Computed values

## NaGeSbO5 (C2/c)
r²SCAN results
theoretical band gap: 3.0 eV

## hexagonal SrMnO₃ (P6₃/mmc)
r2SCAN+U+rVV10 results
theoretical band gap: 2.4 eV
measured: SrMnO3 (4H hexagonal perovskite, P63/mmc): band gap 2.5 eV (film, UV-Vis transmission)

## TlOCl (Pmmn)
HSE06+D3 results
theoretical band gap: 1.9 eV

## rhombohedral Cs₃Au₃Bi₂ (R3̄m)
DD-r2SCANH with spin-orbit coupling results
theoretical band gap: 1.6 eV

## orthorhombic Ba₂Sn (Pnma)
HSE06 results
theoretical band gap: 0.4 eV

## rhombohedral GeI₃ (R3̄)
HSE06 results
theoretical band gap: 2.4 eV

## orthorhombic Sr₄HfTi₃O₁₂ (Cmmm)
HSE06 results
theoretical band gap: 3.4 eV

## triclinic K₃P₇S₁₉ (P1)
r²SCAN results
theoretical band gap: 2.1 eV

## monoclinic K₂Hg₂NiSe₄ (C2/m)
HSE06 results
theoretical band gap: 1.7 eV

## orthorhombic LiScZr₂O₆ (Pmn2₁)
HSE06 results
theoretical band gap: 5.7 eV

## orthorhombic CsZnPO₄ (Pna2₁)
DD-r2SCANH with spin-orbit coupling results
theoretical band gap: 8.3 eV

## orthorhombic Re₃B (Pnma)
PBE results
theoretical band gap: 0.0 eV
measured: Re3B (Cmcm): band gap 0 eV (a metal, no gap)

## tetragonal Be₄TeSe₃ (I4̄2m)
DD-RSH-CAM with spin-orbit coupling results
theoretical band gap: 3.2 eV

## Cs2NaIrF6 (R-3m)
DD-r2SCANH with spin-orbit coupling results
theoretical band gap: 7.5 eV

## HgTe (Pa-3)
PBE results
theoretical band gap: 0.0 eV
measured: HgTe (F-43m): band gap 0.0 eV (300 K)

## orthorhombic HfPtAl (Pnma)
r²SCAN results
theoretical band gap: 0.0 eV

## orthorhombic CeW₄B₅ (Cmcm)
PBE results
theoretical band gap: 0.0 eV

## Os4Ir (R3m)
r²SCAN results
theoretical band gap: 0.0 eV

## tetragonal Be₃As₂ (I4̄2d)
BEEF-vdW results
theoretical band gap: 0.8 eV

## rhombohedral ZnSnP₂ (R3m)
HSE06 results
theoretical band gap: 0.5 eV
measured: ZnSnP2 (chalcopyrite, I-42d): band gap 1.45 eV

## triclinic VNICl₃ (P1̄)
HSE06 results
theoretical band gap: 2.4 eV

## triclinic NiVO₃ (P1̄)
HSE06 results
theoretical band gap: 2.7 eV

## rhombohedral Ho₃ScS₆ (R3)
HSE06 results
remark: 4f levels left out
theoretical band gap: 3.1 eV

## tetragonal CuCl (I4₁/amd)
HSE06 results
theoretical band gap: 3.0 eV
measured: CuCl (F-43m): band gap 3.4 eV (0 K)